Calculated properties

GGA-PBEsol predicts that Mn5P3 (space group I4/mcm) has a formation energy of -0.47 eV/atom. RPA@r²SCAN predicts that NbTi2SiC4 (space group P3m1) has a formation energy of -0.07 eV/atom. SevenNet-l3i5 (machine-learned potential) predicts that Bi2Se3 (space group R-3) has a formation energy of -0.34 eV/atom. In experiments on Bi2Se3 (R-3m), the formation enthalpy is -139.6 kJ/mol (powder, 298 K, EMF of concentration cells). HSE06 gives In5C3P (space group P6_3mc) (remark: doubtful: it includes the strain energy of another functional's geometry) a formation energy of 0.75 eV/atom.